{"formula": "GaAsO₃", "sg": "P6₃mc, #186", "xc": "DFT-r2SCAN", "V/N [Å^3/atom]": 13.1}
{"formula": "Sr4H4I3Br", "sg": "P4mm", "xc": "r²SCAN+rVV10", "V/N [Å^3/atom]": 24.7}
{"formula": "ZnSe₂C₂N₂", "sg": "P4₁2₁2, #92", "xc": "DFT-r2SCAN", "V/N [Å^3/atom]": 23.9}
{"formula": "HgTlBr₃", "sg": "P4/mmm, #123", "xc": "r²SCAN+rVV10", "V/N [Å^3/atom]": 30.5}
{"formula": "Ni₂CeBaP₂", "sg": "P3̄m1, #164", "xc": "DFT-r2SCAN", "V/N [Å^3/atom]": 19.7}
{"formula": "ZnSr₂TeO₆", "sg": "C2/m, #12", "xc": "DFT-r2SCAN", "V/N [Å^3/atom]": 12.6}
{"formula": "Li₃PH₂", "sg": "R3c, #161", "xc": "DFT-r2SCAN", "V/N [Å^3/atom]": 10.9}
{"formula": "K2Na2ZnSb2", "sg": "R-3m", "xc": "r²SCAN+rVV10", "V/N [Å^3/atom]": 36.0}
{"formula": "Sn₄Pt₄Nb₃", "sg": "Pmm2, #25", "xc": "DFT-r2SCAN", "V/N [Å^3/atom]": 22.0}
{"formula": "HfTl₂Se₃", "sg": "P2₁/m, #11", "xc": "r²SCAN+rVV10", "V/N [Å^3/atom]": 27.8, "experimental value": "volume 27.78 Å³/atom (296 K, diffraction)"}
{"formula": "Li4(BH4)Cl3", "sg": "P63mc", "xc": "DFT-r2SCAN", "V/N [Å^3/atom]": 14.4}
{"formula": "AgSbSe₂", "sg": "Fd3̄m, #227", "xc": "DFT-r2SCAN", "V/N [Å^3/atom]": 23.9}
{"formula": "NiYB₄", "sg": "Cmmm, #65", "xc": "DFT (LDA)", "V/N [Å^3/atom]": 9.2}
{"formula": "AgNbMoO6", "sg": "Ima2", "xc": "DFT-r2SCAN", "V/N [Å^3/atom]": 15.9}
{"formula": "InBiAg₂S₄", "sg": "P2/m, #10", "xc": "DFT-r2SCAN", "V/N [Å^3/atom]": 21.1}
{"formula": "CaPO₃F", "sg": "P2₁/m, #11", "xc": "DFT-r2SCAN", "V/N [Å^3/atom]": 13.1}